DFT results

Compound & Symmetry & Functional & V/N [Å³/atom] & expt. \\
\hline
luberoite (Pt$_{5}$Se$_{4}$) & - & PET-OMATPES (a learned potential that was trained on r2SCAN), at its own relaxed structure and not DFT's & 19 & volume 18.35 Å³/atom (diffraction) \\
CaSiN$_{2}$ & Pbca & LAK & 12 & volume 12.11 Å³/atom (150 K, diffraction) \\
B2 HfRh & - & MS2 & 17 & volume 16.80 Å³/atom (diffraction) \\
Heusler Co$_{2}$FeGe & Fm$\bar{3}$m & vdW-DF2 & 13 & - \\
intermetallic Rh$_{2}$TiSn & I4/mmm & HSE & 15 & - \\
rhombohedral Bi$_{2}$Te$_{3}$ & R$\bar{3}$m & r2SCAN+rVV10 & 35 & volume 33.95 Å³/atom (diffraction) \\
goslarite (ZnSO$_{4}$·7H$_{2}$O) & - & r2SCAN+D4 & 9 & - \\
Tl$_{2}$TeBr$_{6}$ & P4/mnc & SCAN & 33 & volume 33.10 Å³/atom (diffraction) \\